Calculated properties

Formula	Space group	System	Method	Remark	Result	measured
Co2NiCu2	No. 44	-0.5% isotropic strain within the (010) plane	PBEsol	-	magnetic moment 0.76 μB per atom	-
CuGaO2	P3m1	-	PBEsol	-	volume 11.9 Å³ per atom	CuGaO2 (R-3m): volume 11.32 Å³/atom (diffraction)
scheelite-type KTcO4	-	-	PBE	-	lattice constant a 5.786 Å; lattice constant c 13.10 Å; density 3.044 g/cm³; mean distance to the nearest neighbour 1.920 Å; shortest distance from K to its first shell of neighbours 2.882 Å; longest distance from K to its first shell of neighbours 2.947 Å	a = 5.654 Å (scheelite, X-ray diffraction)
MnPtAs	No. 189	without spin polarization	PBE	doubtful	density of states within about 0.4 eV of the Fermi level 1.689 states/eV per atom	-
AuAlCl4	No. 12	pressurized to 1 GPa	HSE06@PBE	-	calculated smallest direct gap 3.187 eV	-
GdHgPb	No. 194	-	PBE	-	largest spin moment on one atom 6.808 μB	-
Ce2CoZrO6	No. 225	-	HSE06	-	largest spin moment on one atom 1.010 μB	-
PbCd5Se6	No. 156	-1.2% isotropic strain within the (0001) plane	PBE	-	calculated smallest direct gap 0.751 eV	-
TiTaRu2	No. 123	-	PBEsol	-	density of states within about 0.2 eV of the Fermi level 0.775 states/eV per atom; mean Fermi velocity 3.459 10⁵ m/s	-
demicheleite-(Cl) (BiSCl)	No. 62	-0.5% isotropic strain within the (001) plane	SevenNet-0+D3(BJ) (machine-learned potential)	-	volume 25.2 Å³ per atom	unstrained BiSCl (Pnma): volume 25.79 Å³/atom (diffraction)
CdZnGe4O10	Amm2	-0.8% biaxial strain in the (001) plane	LDA	doubtful: it relaxed to a cell whose proportions differ from the given one's by over 8%	energy relative to the unstrained cell 0.989 meV/atom; mean in-plane stress, positive in tension -1.819 GPa	-
RuNi3Ge4	No. 6	-	PBEsol	-	density of states within about 0.2 eV of the Fermi level 0.289 states/eV per atom	-
WMoS4	No. 187	ε_[0001] = +1.5%, uniaxial	r2SCAN+D3(BJ)	-	energy relative to the unstrained cell 0.463 meV/atom; uniaxial stress, positive in tension 0.719 GPa	-
Y3MnCo2	No. 141	-	PBE	-	lattice constant a 8.742 Å; lattice constant c 12.32 Å	-
CuO2	Cmcm	-	PBEsol	doubtful: it includes the strain energy of another functional's geometry	formation energy -0.10 eV per atom	-
rutile TiO2	No. 136	in the unit cell of MoO2	PBE	-	shear modulus (Hill average) 90.68 GPa; Young's modulus (Hill average) 224.3 GPa; elastic constant C11 203.4 GPa; elastic constant C12 91.35 GPa; elastic constant C13 108.3 GPa	unstrained TiO2 (P42/mnm): Young's modulus 273 GPa (density 4200 kg/m3, read from graph); unstrained TiO2 (rutile, P42/mnm): shear modulus 115 GPa, C11 273 GPa (single crystal, 293 K), C12 177.96 GPa (single crystal, 298 K), C13 149 GPa (single crystal, 293 K)